DFT results

[PBEsol] tetragonal CsHBr2 (I4/mcm), +0.75% shear strain between [110] and [001]: calculated smallest direct gap = 4.558 eV
[PBEsol] tetragonal Mo2VSi2 (P4/mbm), -2.4% biaxial strain in the (001) plane: volume = 14 Å³ per atom
[MGGAC] cubic Xe (Im-3m), +1.2% shear strain between [001] and [110] (remark: doubtful): hole mass (harmonic mean over directions) = 2.360 m_e
[PET-OMat-S (machine-learned potential)] orthorhombic HfAu5 (Cmmm): lowest optical phonon at the zone centre (negative if imaginary) = 51.92 cm⁻¹
[r2SCAN] W2Mo2CrC5 (Pm), Amm2 order with 25% unlike pairs: density of states within about 0.4 eV of the Fermi level = 0.219 states/eV per atom
[BEEF-vdW] monoclinic Pd3CoPtNi5 (Pm), -1.5% biaxial strain in the (001) plane: calculated band gap = 0.0 eV
[PBEsol] Co3Pd5 (P4/mmm): volume = 13 Å³ per atom
[M06-SX] orthorhombic Ga4N2AsSb (Pmm2): calculated band gap = 0.0 eV
[HSE06] MgMn5Se6 (P-62m): largest spin moment on one atom = 4.556 μB
[HSE06] tetragonal CsPbBr3 (P4/mbm), -2% uniaxial strain along [001]: volume = 41 Å³ per atom [observed: unstrained CsPbBr3 (Pnma): volume = 39.66 Å³/atom (293 K, diffraction)]
[TASK] VCo6Ge (P4/mmm) (remark: doubtful): net moment = 0.8 μB per atom
[PBEsol] monoclinic Cu4Ge2TeSSe4 (Cm), -1% biaxial strain in the (010) plane: volume = 21 Å³ per atom
[optB88-vdW] trigonal In2AlAs2Sb (P-3m1): density of states within about 0.2 eV of the Fermi level = 0.518 states/eV per atom
[HSE06] LaRu2SiP (I4mm), on the lattice of SrRu2SiP: density of states within about 0.2 eV of the Fermi level = 0.334 states/eV per atom
[PET-OMat-S (machine-learned potential)] FeCoPtNi (P2/m) (remark: without LO-TO splitting): top optical phonon = 265 cm⁻¹
[MACE-MPA-0 (machine-learned potential)] RbPbCl3 (I4/mcm): energy relative to the R-3c structure = 4.53 meV/atom
[PBEsol] La3Zn2Hg4 (C2/m), on the lattice of La3Zn2In4: density of states within about 0.2 eV of the Fermi level = 0.968 states/eV per atom
[HISS] tetragonal MnPt2Cd (P4/mmm): volume = 16 Å³ per atom
[PBEsol+DMFT] monoclinic Rh3MnAs4 (Pm): largest lasting moment of a d shell in the paramagnet = 2.557 μB, largest instantaneous moment of a d shell = 2.978 μB
[BLYP] tetragonal CaMnAs (P4/nmm), at 4.5 GPa: volume = 19 Å³ per atom
[HSE06] tetragonal Sc4SiGeO10 (I-4m2): calculated smallest direct gap = 4.652 eV
[PBEsol] orthorhombic Lu9ZnGa2 (Cmmm): density of states within about 0.4 eV of the Fermi level = 1.002 states/eV per atom, shear modulus (Hill average) = 37.38 GPa, Young's modulus (Hill average) = 91.78 GPa, Poisson's ratio (Hill average) = 0.228, longitudinal speed of sound in a polycrystal = 3.222 km/s, transverse speed of sound in a polycrystal = 1.913 km/s
[rMS-RPBEl] cubic Ni8N (Fm-3m), +0.5% uniaxial strain along [001]: density of states within about 0.2 eV of the Fermi level = 1.134 states/eV per atom, spin polarisation near the Fermi level = -45.18 %, largest spin moment on one atom = 0.772 μB
[HISS] triclinic C8H8OS2 (P-1), +0.5% biaxial strain in the (001) plane: mean electron mass = 3.88 electron masses
[vdW-DF-C09] MgTiZnGa (Pmmm): volume = 16 Å³ per atom
[r2SCAN] Sc2PAlO6 (R3): energy of formation = -3.0 eV per atom
[r²SCAN+rVV10] Pt5PbP (P4/mmm), +1.2% biaxial strain in the (110) plane: volume = 17 Å³ per atom
[PBE0@PBE] monoclinic MgZn2InGaO6 (Pm), +0.5% biaxial strain in the (001) plane: calculated smallest direct gap = 3.438 eV
[BEEF-vdW] tetragonal RhTi4Al5 (P4/mmm): lowest optical phonon at the zone centre (negative if imaginary) = 76.98 cm⁻¹
[r²SCAN+D3(BJ)] monoclinic C20H14N2S6 (P21/c), at 3 GPa: lowest optical phonon at the zone centre (negative if imaginary) = 43.50 cm⁻¹
[HSE06] Be4ZnS5 (I-4m2): density = 2.840 g/cm³, mean distance to the nearest neighbour = 2.132 Å, lattice constant a = 3.496 Å, lattice constant c = 25.05 Å, mean distance from the S site to its 4 nearest neighbours = 2.152 Å
[PBEsol] Ga3Al2N4Sb (Cm), +3% biaxial strain in the (001) plane, other dimensions held (remark: doubtful): energy relative to the unstrained cell = 21.04 meV/atom